Calculated properties

Task: estimate the SCAN+rVV10 result for L12 Fe3Ge (parallel (FM) spin order).
Answer: electronic density of states near the Fermi level (within about 0.2 eV) 0.432 states/eV per atom, average Fermi velocity 4.870 10⁵ m/s, spin polarisation in the vicinity of the Fermi level 16.28 % and highest spin moment of any atom 2.621 μB
When Fe3Ge (Pm-3m) is measured, the ordered moment is 2.2 μB (for Fe, magnetization and Mossbauer spectroscopy).